Simulation summary

## CH$_5$NS$_2$ (space group Pc), under an applied pressure of 4 GPa
rVV10 results
mean atomic volume: 10.8 Å³ per atom

## NbRu$_3$O$_8$ (space group C2/m), under an applied pressure of 5 GPa
AM05 results
mean atomic volume: 10.6 Å³ per atom

## WCu$_3$ (space group P4/mmm)
MACE-MPA-0 (machine-learned potential) results
mean atomic volume: 12.9 Å³ per atom

## CBr$_2$Se$_4$ (space group Pna2$_1$)
vdW-DF3-opt2 results
remark: doubtful: it relaxed to a cell whose proportions differ from the given one's by over 8%
mean atomic volume: 26.3 Å³ per atom
measured: volume 26.82 Å³/atom (diffraction)

## TaFeGa$_5$ (space group P4/mmm)
rSCAN results
mean atomic volume: 15.1 Å³ per atom

## CuGaTeS (space group Cc), +2% biaxial strain in the (001) plane
r2SCAN results
mean atomic volume: 23.0 Å³ per atom

## CsHTe (space group P2$_1$/m)
PBEsol results
mean atomic volume: 37.2 Å³ per atom

## rock-salt GaTe (space group Fm-3m), +1.5% uniaxial strain along [001]
MACE-MPA-0 (machine-learned potential) results
mean atomic volume: 26.2 Å³ per atom
measured: unstrained GaTe (C2/m): volume 29.94 Å³/atom (diffraction)